- molybdenum ditelluride (space group P-6m2, No. 187), ultrathin sheet, 4 layers: HISS electron affinity 3.8 eV; vs experiment: MoTe2 (P63/mmc): electron affinity = 4.14 eV (film, 5.6 nm, UPS valence edge combined with the Tauc gap)
- (110)-oriented Pb3SnSe3Te surface (space group P4mm, No. 99), 9.4 Å film: HSE06 hybrid DFT electron affinity 3.7 eV
- Sn3GeS4Se4, neutral Se vacancy (site 1 of 4) in a sheet, 36-atom cell: rev-vdW-DF2 electron affinity 5.3 eV
- (110)-oriented Ra2PbTeO6 surface (space group Fm-3m, No. 225), 9.2 Å film: HISS electron affinity 3.3 eV
- (100)-oriented ordered Ga0.2Al0.8N surface (space group I-4, No. 82), 7.0 Å film: GGA-PBEsol electron affinity 5.3 eV
- Ge2Si10H3, sheet, with Cl for the outermost H: sX-LDA electron affinity 5.3 eV
- Na3LaCl6 (space group R-3), (11-20) surface, 10.5 Å film: HSE06 hybrid DFT electron affinity 2.2 eV
- CdSbO2F (space group P21/m, No. 11), ultrathin sheet, 2 layers: HSE06+D3 electron affinity 3.7 eV
- (11-20)-oriented SrPbSe2 surface (space group R-3m, No. 166), 6.5 Å film: GGA-PBEsol electron affinity 3.4 eV
- ordered MoS1.5Se0.5 (space group Pmc21, No. 26), ultrathin sheet, 2 layers: HSE06+D3 (remark: doubtful) electron affinity 4.5 eV
- (110)-oriented Rb2NaRuF6 surface (space group Fm-3m, No. 225), 12.0 Å film: r²SCAN+D3(BJ) electron affinity 4.0 eV
- (110)-oriented Ca2Hf3O8 surface (space group C2/m, No. 12), 16.4 Å film: DFT-LDA electron affinity 2.5 eV
- (100)-oriented SrCuSF surface (space group P4/nmm, No. 129), 5.8 Å film: SG4 electron affinity 2.4 eV
- (11-20)-oriented CuBiS2 surface (space group R-3m, No. 166), 10.4 Å film: r2SCAN meta-GGA electron affinity 4.2 eV
- (010)-oriented B5PAs2Sb2 surface (space group Imm2, No. 44), 6.9 Å film: MS-PBEl electron affinity 4.5 eV
- (0001)-oriented hexagonal potassium bismuthide surface (space group P63/mmc, No. 194), 21.7 Å film: r²SCAN+SOC electron affinity 2.0 eV
- Cd4HgS3Te2 (space group Cm), (010) surface, 4.3 Å film: GGA-PBEsol electron affinity 3.7 eV
- (10-10)-oriented alumina surface (space group P63/mmc, No. 194), 5.2 Å film: HSE06 hybrid DFT electron affinity 2.8 eV; vs experiment: Al2O3 (phase not stated): electron affinity = 1 eV
- (001)-oriented KLiCu2Br4 surface (space group I222, No. 23), 8.3 Å film: vdW-DF3-opt2 electron affinity 3.4 eV
- (010)-oriented CsPbAs surface (space group R3m, No. 160), 15.3 Å film: r2SCAN meta-GGA electron affinity 2.3 eV
- (010)-oriented LiMgInO3 surface (space group Imm2, No. 44), 4.3 Å film: SCAN electron affinity 3.0 eV
- (100)-oriented Ca2ZrO4 surface (space group Pbam, No. 55), 8.5 Å film: GGA-PBEsol electron affinity 3.1 eV
- (100)-oriented AgIn2PSe2 surface (space group I-4m2, No. 119), 8.4 Å film: r2SCAN meta-GGA electron affinity 4.6 eV
- (100)-oriented Sr3AsSb surface (space group Pmmn, No. 59), 9.5 Å film: GGA-PBEsol electron affinity 2.7 eV
- CoC4N2H4Cl2, substitutional Si on the C site (Si_C) in a sheet, 1 in 8: HISS (remark: doubtful: the run may have ended in a false, metastable or unconverged electronic or spin state) electron affinity 4.0 eV
- (110)-oriented Ga2SiS surface (space group I-42d, No. 122), 5.9 Å film: r²SCAN+D3(BJ)-ATM electron affinity 4.8 eV
- Janus SnSSe (space group P3m1, No. 156), ultrathin sheet, 2 layers: HSE06@PBE (remark: doubtful) electron affinity 5.4 eV
- HfSTe (space group P3m1, No. 156), ultrathin sheet, 3 layers: r²SCAN+D3(BJ) electron affinity 4.7 eV
- (010)-oriented In5N2P3 surface (space group Cm, No. 8), 7.8 Å film: GGA-PBEsol electron affinity 4.4 eV
- (110)-oriented Na2AgCl3 surface (space group I4/mmm, No. 139), 11.1 Å film: N12-SX electron affinity 2.4 eV
- antimony trisulfide, ultrathin sheet: SOGGA electron affinity 4.0 eV
- (001)-oriented IrAsTe surface (space group P213, No. 198), 6.2 Å film: r2SCAN meta-GGA electron affinity 4.5 eV